First-principles data

Compound	Symmetry	System	Method	Remark	Result	experiment
AgAlSi2S6	P-4n2	-	GGA-PBE	-	density 2.60 g/cm³; energy above competing phases 39 meV/atom; cohesive energy 4.02 eV/atom	-
InCs2Cl5	Cmcm, #63	-	r2SCAN+rVV10	-	density 3.38 g/cm³; energy above competing phases 18 meV/atom; cohesive energy 3.33 eV/atom	-
Rh4NiFeU	P4/mmm, #123	-	GGA-PBE	-	density 11.61 g/cm³; energy above competing phases 266 meV/atom; cohesive energy 5.69 eV/atom; states at Fermi level 0.87 per eV per atom	-
GeSb2O6	P312, #149	-	r2SCAN+rVV10	-	volume 12.2 Å³/atom	-
CdPd2Mg	P4/mmm, #123	-	r2SCAN meta-GGA	-	density 8.92 g/cm³; cohesive energy 3.34 eV/atom; states at Fermi level 0.24 per eV per atom	-
cubic HfCaF6	-	-	an optimally tuned hybrid (PBE-based)	-	tuned share of exact exchange at short range 46.6 %; spread of the Wannier function that it's tuned on 0.59 Å²	-
Na2Li3AuS3	Aem2	-	r2SCAN meta-GGA	-	electronic permittivity by r2SCAN 4.18	-
Tl4OCNCl3	Cm, #8	-	HSE06 hybrid DFT	-	theoretical band gap 3.50 eV	-
quaternary Heusler CoFeVSi	-	-	r2SCAN meta-GGA	-	net magnetic moment 0.49 μB/atom	CoFeVSi (alloy, Fm-3m): saturation moment per atom 0.525 μB (film, 10 K, saturation magnetisation)
LiBaP7	Ama2	-	HSE06 hybrid DFT	-	theoretical band gap 2.17 eV	-
AuYTl2Te3	P-1, #2	-	r2SCAN+rVV10	-	formation energy -0.76 eV/atom	-
N2H8S2O5	P1, #1	ISPIN = 1	r2SCAN+D4	-	formation energy -0.77 eV/atom	N2H8S2O5 (phase not stated): formation enthalpy -299.5 kcal/mol (298 K)
Fe2PrSi2	I4/mmm, #139	-	GGA-PBE	-	volume 16.0 Å³/atom	volume 16.21 Å³/atom (diffraction)
SrLiAsO4	I-4, #82	-	r2SCAN meta-GGA	-	density 4.06 g/cm³; energy above competing phases 24 meV/atom; cohesive energy 4.85 eV/atom	-
LiH4BO4	C2, #5	-	vdW-DF-cx	-	density 1.81 g/cm³	LiH4BO4 (Pbca): density 1.79 g/cm³
Co2MnMo3B4	Pmm2, #25	-	r2SCAN meta-GGA	-	largest atomic moment 2.80 μB; magnetisation 0.21 T; size of the spin polarisation at Fermi level 7 %; lead of parallel spins over the best other order 154.4 meV per magnetic atom	-
Ir4Cr3O14	Pnnm, #58	-	r2SCAN+U	-	formation energy -1.52 eV/atom	-
TaNaO3	Cmcm, #63	-	r2SCAN+rVV10	-	volume 11.6 Å³/atom	TaNaO3 (Pnma): volume 11.74 Å³/atom (diffraction)
TlCs3TeS	P-1, #2	-	optB86b-vdW	-	formation energy -0.95 eV/atom	-
CsB6S3	R-3, #148	-	GGA-PBE	-	net magnetic moment 0.00 μB/atom	-
NbI3Br	Cm, #8	-	r2SCAN+D4	-	net magnetic moment 0.00 μB/atom	-
RuLaCa2O6	Cmc21, #36	-	r2SCAN meta-GGA	the magnetic order is undecided	largest atomic moment 0.44 μB; magnetisation 0.08 T; lead of parallel spins over the best other order 0.0 meV per magnetic atom	-
TlFeCl4	I41/a	-	r2SCAN+U+rVV10	-	formation energy -1.11 eV/atom	-
Cs2SO4	C2/m, #12	-	GGA-PBE	-	density 3.32 g/cm³; energy above competing phases 13 meV/atom; cohesive energy 4.27 eV/atom	Cs2SO4 (orthorhombic, Pnma): density 4.24 g/cm³ (293 K)
K2SO3	P-3m1, #164	-	r2SCAN meta-GGA	-	volume 17.7 Å³/atom	-
Gd5Na2Rb3O10	P-1, #2	-	r2SCAN meta-GGA	-	formation energy -2.85 eV/atom	-
RbHSO4	P1, #1	-	rev-vdW-DF2	-	formation energy -1.60 eV/atom	RbHSO4 (P21/c): formation enthalpy -1145 kJ/mol (298 K)
Li2SnSe3	Cc	-	DD-r2SCANH with spin-orbit coupling	-	excess of the least direct gap over the band gap by DD-r2SCANH 0.00 eV	-
RuBa2H6	Fm-3m, #225	-	HSE06 hybrid DFT	-	net magnetic moment 0.00 μB/atom	-
AlBO3	C2/m, #12	-	r2SCAN meta-GGA	-	formation energy -2.88 eV/atom	-
Ta2Co2K4O11	R-3m, #166	-	r2SCAN+U	-	formation energy -2.13 eV/atom	-
Ni6Mn2Mg	Fmmm, #69	-	r2SCAN+rVV10	-	largest atomic moment 3.61 μB; magnetisation 1.20 T; size of the spin polarisation at Fermi level 51 %; lead of parallel spins over the best other order 6 meV per magnetic atom	-